First-principles data

We ran r2SCAN+D3(BJ) on Ge on the N site in PNF$_{2}$ [Cmc2$_{1}$] (1 in 8) and found that its substitutional energy is 4.0 eV.
We ran SevenNet-l3i5 (machine-learned potential) on silver indium sulfide [C2/m] and found that its volume is 25 Å³/atom. In experiments on AgInS2 (R-3m), the volume is 19.76 Å³/atom (diffraction).
We ran GGA-PBEsol on Na on the Sr site in Ba$_{2}$SrTaO$_{6}$ [P2$_{1}$/c] (1 in 4) and found that its substitutional energy is 4.4 eV.
We ran GGA-PBEsol on Ti on the Mn site in MnFePt$_{3}$Ni$_{3}$ [P$\bar{4}$m2] (1 in 4) and found that its substitutional energy is -2.0 eV.
When a (110)-oriented La$_{2}$AgCu surface [P4/mmm] (5.2 Å film) is calculated with PET-OMAD-S (machine-learned potential), the specific surface energy is 0.7 J m-2.
We ran LDA on Li$_{2}$TlI$_{3}$ [P$\bar{4}$m2] and found that its average electron effective mass is 0.41 mₑ.
When a (110)-oriented AgCu$_{9}$ surface [Pmmm] (6.3 Å film) is calculated with r2SCAN-L (remark: doubtful), the electron work function is 4.7 eV.
We ran r²SCAN on Si on the Al site (site 1 of 4) in NiCu$_{5}$Al$_{4}$ [P3m1] (6.25% Si) (remark: doubtful) and found that its total magnetization of the cell is 1.449 μB.
We ran r²SCAN on Ba substituting for Ca in CaYPd4In2 [P-6m2] (1 in 4) and found that its substitutional energy is 0.7 eV.
We ran HSE on a neutral O_i center in Dion–Jacobson layered perovskite CsBiNb2O7 (44-atom host supercell, chemical potentials taken from the elemental phases) and found that its defect formation energy is 0.8 eV.
We ran r²SCAN on a neutral Al interstitial in ordered AlSb$_{0.75}$P$_{0.25}$ [P$\bar{4}$3m] (32-atom cell) and found that its theoretical largest energy gap near the Fermi level is 0.766 eV and its theoretical E$_{LUMO}$ − E$_{HOMO}$ is 0.000 eV.
We ran r²SCAN on Ge on the Cu site in L12-ordered Au$_{3}$Cu (1 in 8) and found that its substitutional energy is 0.9 eV.
When CoNi$_{7}$Si$_{2}$Ge$_{2}$ [Pm] is calculated with MGGAC, the electronic density of states near the Fermi level (within about 0.4 eV) is 0.437 states/eV per atom.
We ran HSE12s on CaY2ZrO6 [R3] and found that its theoretical largest energy gap near the Fermi level is 6.507 eV and its theoretical E$_{LUMO}$ − E$_{HOMO}$ is 6.507 eV.
When Ta substituting for Hf in HfZr2S6 [R-3] (1 in 4) is calculated with vdW-DF (remark: doubtful: it includes the strain energy of another functional's geometry), the substitutional energy is 2.2 eV.
We ran GGA-PBEsol on GdZnPO [R$\bar{3}$m] and found that its a is 3.879 Å, its unit cell dimension c is 30.16 Å, its density ρ is 6.835 g/cm³, its mean NN distance is 2.317 Å and its minimum interatomic distance is 2.274 Å. Experimentally, GdZnPO (R-3m) has a = 3.918, c = 30.531 Å (single crystal, 300 K, single-crystal X-ray diffraction).
We ran TM on Ga$_{12}$Al$_{4}$AsN$_{13}$P$_{2}$ [Pm] (close pair) (remark: doubtful: it includes the strain energy of another functional's geometry) and found that its pair interaction energy (negative = attractive) is -0.236 eV.
We ran r2SCAN+D4 on the (100) surface of LiBa2AlS4 [P21/m] (13.7 Å film) and found that its conduction band minimum below the vacuum level is 3.1 eV.
We ran r²SCAN on a neutral N vacancy (site 1 of 4) in Ta$_{3}$W$_{3}$C$_{2}$N$_{4}$ [P3m1] (48-atom cell, from the pure elements) and found that its defect formation energy is 4.0 eV.
We ran RPA@r2SCAN on silver zinc phosphate [I$\bar{4}$] (remark: doubtful: it includes the strain energy of another functional's geometry) and found that its formation energy per atom is -1.8 eV atom⁻¹.
We ran GGA-PBEsol on SrNa2S2 [P-3m1] and found that its a is 4.407 Å, its unit cell dimension c is 7.186 Å, its density ρ is 2.716 g/cm³, its mean NN distance is 2.798 Å and its S–neighbour distance averaged over the 7 closest atoms is 2.884 Å.
We ran GGA-PBEsol on a (110)-oriented Cs$_{2}$CrF$_{6}$ surface [Fm$\bar{3}$m] (6.3 Å film) and found that its magnetic moment per atom is 0.2 μ_B/atom.
When a (100)-oriented Sr$_{2}$AgAl surface [P2$_{1}$/m] (11.9 Å film) is calculated with HSE, the electronic density of states near the Fermi level (within about 0.2 eV) is 0.500 states/eV per atom.
When a (10$\bar{1}$0)-oriented Cs$_{2}$BiF$_{6}$ surface [P$\bar{3}$m1] (5.6 Å film) is calculated with r2SCAN+SOC (remark: doubtful: the average over energy may be far from the value at the Fermi level itself, and can even change the other way), the electronic density of states near the Fermi level (within about 0.2 eV) is 0.570 states/eV per atom.
When Ga on the Sn site (8-fold site) in Co$_{3}$Sn$_{2}$Se$_{2}$ [R$\bar{3}$m] (1 in 8) is calculated with r²SCAN (remark: doubtful), the total magnetization of the cell is 13.91 μB.
We ran N12-SX on the (110) surface of Cs2LuAgF6 [Fm-3m] (9.7 Å film) and found that its theoretical energy band gap is 3.9 eV.
When a neutral Sn-on-Au antisite (10-fold site) in Au2Cu2Sn [I4mm] (25-atom cell, from the pure elements) is calculated with HSE (remark: doubtful: it includes the strain energy of another functional's geometry), the defect formation energy is 0.4 eV.
When MoCrP4 [Cm] is calculated with GGA-PBEsol, the electronic density of states near the Fermi level (within about 0.4 eV) is 0.309 states/eV per atom.
When MnPt2Zn8 [Immm] is calculated with GGA-PBEsol (remark: not the ground state), the electronic density of states near the Fermi level (within about 0.4 eV) is 0.391 states/eV per atom, the DOS spin polarization near E$_{F}$ is -21.07 % and the maximum local spin moment is 2.936 μB.
When NiAlGe [F$\bar{4}$3m] is calculated with MACE-MPA-0 (machine-learned potential), the volume is 15 Å³/atom.
We ran r²SCAN on Zn substituting for Al (site 2 of 3) in Ga2Al3AsSb4 [P1] (1 in 12) and found that its theoretical largest energy gap near the Fermi level is 0.752 eV and its theoretical E$_{LUMO}$ − E$_{HOMO}$ is 0.000 eV.
We ran mBEEF on a (110)-oriented TiNb$_{2}$Mn$_{3}$ surface [P4/mmm] (8.5 Å film) (remark: doubtful: it includes the strain energy of another functional's geometry) and found that its specific surface energy is 2.6 J m-2.